With r²SCAN, we obtain for simmonsite (AlF$_6$LiNa$_2$) an atomic volume of 10.3 Å³ per atom. As measured, AlF6LiNa2 (P21/c) has a volume of 10.65 Å³/atom (diffraction).
Calculations on BIr$_3$Sc (Pm$\bar{3}$m) with phonons alone in PBEsol, at 300 K yield an electronic mean free path ℓ at T = 300 K of 5.8 nm.
Calculations on Li2PdPtH2 (P4/mmm) with r²SCAN yield a mass density of 8.92 g/cm3, an energy above the lowest-energy combination of other phases of 17 meV per atom, a cohesive energy of 3.39 eV atom⁻¹ and a density of states at the Fermi level of 0.19 per eV per atom.
Calculations on NbS$_2$Se$_4$Ta (Pm) with r2SCAN+rVV10 yield a current spin polarisation (positive for majority spin) of 0.0 %, an rms group velocity of electrons at the Fermi energy of 7.84 10⁵ m/s, a min. plasma freq. over all directions of 1.58 eV, a ρλ product of 19.6 10⁻¹⁶ Ω m², a resistivity–mean free path product along the most favorable axis of 10.7 10⁻¹⁶ Ω m² and a resistivity scaling figure of merit ρ$_0$ × λ (worst axis) of 91.2 10⁻¹⁶ Ω m².
Calculations on Ca$_3$K$_2$Na$_7$O$_4$ (R$\bar{3}$m) with r²SCAN yield a net magnetization of 0.00 μ_B/atom.
With PBE, from the optical spectrum, we obtain for CaCd$_3$In$_4$ (P4/mmm) (wavelength: 532, thickness: 10) an intraband plasma energy ħω_p of 6.35 eV.
Calculations on ZnIn$_2$Se$_4$ (zinc indium selenide) (Amm2) with HSE yield a calculated band gap E$_g$ of 1.02 eV. In the lab, ZnIn2Se4 (defect chalcopyrite, I-4) shows a band gap of 1.82 eV (298 K).
With r²SCAN, we obtain for GaMgY (P$\bar{6}$2m) a −Re(ε)/Im(ε) at a wavelength of 300 nm of 0.42, a reflectance R at λ = 300 nm of 48 %, a luminous transmittance in daylight (10 nm film) of 18 % and a reflectivity difference ΔR between polarisations at λ = 300 nm of 1 points.